PBEsol predicts that monoclinic Br1 C9 Si10 (Cm) (two solute atoms near each other) (remark: doubtful: the cells may differ in a second way, such as a distortion that only some of them made, so their differences needn't come from the stated change) has a pair association energy (negative favors association) of -0.980 eV.
r2SCAN predicts that Sb$_{Zn}$ in cubic Be1 Se4 Zn3 (P$\bar{4}$3m) (1 out of 12) has a mean dopant–neighbour distance over the 4 closest atoms of 2.793 Å and an atomic volume change ΔΩ/Ω$_{0}$ of 3.153 %.
PBEsol predicts that Ti$_{Bi}$ in cubic bismuth germanate (Bi$_{4}$Ge$_{3}$O$_{12}$) (I$\bar{4}$3d) (1 out of 8) has a total spin magnetic moment of the cell of 1 μ_B and a highest spin magnetic moment among all atomic sites of 0.631 μ_B.
HSE06 predicts that V$_{Se}^{0}$ (site 2 of 6) in monoclinic Ge1 In2 Na2 Se6 (Cc) (44-atom supercell, elemental reference states) has a formation energy of 1.3 eV.
r2SCAN+rVV10 gives orthorhombic Al3 Ni5 (100) (Pbam) (9.9 Å slab) a DOS near E$_{F}$ (about ±0.2 eV) of 0.536 states/eV per atom.
r2SCAN gives As substituting for N in Sc3InN2 (P63/mmc) (1 in 12) a unit-cell edge length a of 3.285 Å, a cell length c of 20.16 Å, a mean dopant–neighbour distance over the 6 closest atoms of 2.511 Å and an atomic volume change ΔΩ/Ω$_{0}$ of 3.736 %.
PBEsol predicts that Fe$_{Sn}$ in tetragonal O4 Sn2 Ti1 (P4$_{2}$/mbc) (1 out of 8) has a computed max. energy gap near E$_{F}$ of 0.558 eV and a computed E$_{gap}$ (HOMO-LUMO) of 0.558 eV. In experiments on O4 Sn2 Ti1 (P42/mbc), the optical gap is 1.5 eV (roughly, the onset of the photovoltage, at an unstated temperature, by surface photovoltage spectroscopy, on a powder).
r2SCAN gives a sheet of MnNb2S6 (C2/m) (2 layers) (remark: not the ground state) a total magnetic moment per atom of 0.3 μB/atom.
r2SCAN predicts that O substituting for N (next to 3 Hf and 3 Zr) in Hf2Zr2VN5 (R-3m) (1 in 20) has a unit-cell edge length a of 3.211 Å, a cell length c of 38.41 Å and a mean dopant–neighbour distance over the 6 closest atoms of 2.356 Å.
PBEsol+D3(BJ) gives V$_{As}^{0}$ (site 4 of 5) in trigonal As5 In8 P3 (P3m1) (48-atom supercell, elemental reference states) (remark: doubtful: it includes the strain energy of another functional's geometry) a formation energy of 2.5 eV.
r2SCAN predicts that the (100) surface of Sc2CoSi2 (P4/mbm) (9.1 Å film) has a surface energy γ of 1.8 J/m^2.
rVV10 gives a two-dimensional structure of rhombohedral sodium hexachlorozirconate (Na$_{2}$ZrCl$_{6}$) (R$\bar{3}$) (4-layer) an electron affinity χ of 4.5 eV.